First-principles data

According to GGA-PBEsol, CsMnP (space group P4/nmm) (spins ferromagnetic) has an electronic density of states near the Fermi level (within about 0.4 eV) of 0.827 states/eV per atom, a DOS spin polarization near EF of -47.00 % and a largest atomic spin magnetic moment of 1.572 μB. Measurements on CsMnP (P4/nmm) find an ordered moment of 3.55 μB (for Mn, at 5 K, by neutron diffraction, on a powder).
At the WC level, monoclinic HfMo2N3 (space group C2/m) (C2/m ordering, 33% unlike pairs) shows an electronic density of states near the Fermi level (within about 0.4 eV) of 0.370 states/eV per atom.
According to GGA-PBE, orthorhombic ReCoP (space group Pnma) (shear strain of +2.25% between the [010] and [100] directions) has an electronic density of states near the Fermi level (within about 0.4 eV) of 0.810 states/eV per atom, a ΔE vs. the undeformed cell of 1.745 meV per atom and a τ of 2.156 GPa.
According to GGA-PBEsol, trigonal Sc4Mn7Al (space group P-3m1) (under uniaxial strain of -3% in the [11-20] direction, other dimensions fixed) has an electronic density of states near the Fermi level (within about 0.4 eV) of 1.064 states/eV per atom, a ΔE vs. the undeformed cell of 10.16 meV per atom and a σ (uniaxial, tension positive) of -7.944 GPa.
At the GGA-PBEsol level, orthorhombic Ti8CN3 (space group C222) (under an applied pressure of 8 GPa) shows an electronic density of states near the Fermi level (within about 0.4 eV) of 0.493 states/eV per atom.
At the vdW-DF-cx level, monoclinic Sn2Si4C5Ge (space group Pm) shows an electronic density of states near the Fermi level (within about 0.4 eV) of 0.095 states/eV per atom.
At the r²SCAN level, tetragonal ZrTa7C8 (space group I4/mmm) (remark: doubtful) shows an electronic density of states near the Fermi level (within about 0.4 eV) of 0.278 states/eV per atom.
At the optB88-vdW level, monoclinic ordered TiSe1.25Te0.75 (space group Pm) (cell parameters taken from Mo4Se5Te3) shows an electronic density of states near the Fermi level (within about 0.4 eV) of 0.632 states/eV per atom.
At the DFT-LDA level, monoclinic ordered Hf0.25Ti0.75Si (space group P21/m) (uniaxial [100] strain of -2.25%) shows an electronic density of states near the Fermi level (within about 0.4 eV) of 0.393 states/eV per atom.
At the GGA-PBEsol level, hexagonal Pd2Cd (space group P63/mmc) shows an electronic density of states near the Fermi level (within about 0.4 eV) of 0.625 states/eV per atom.
At the LAK level, hexagonal Zr5Bi3As (space group P63/mcm) shows an electronic density of states near the Fermi level (within about 0.4 eV) of 0.591 states/eV per atom.
According to PBE+D3(BJ), monoclinic TaWSe4 (space group C2/m) (uniaxial [001] strain of +3%) (remark: doubtful) has an electronic density of states near the Fermi level (within about 0.4 eV) of 0.451 states/eV per atom.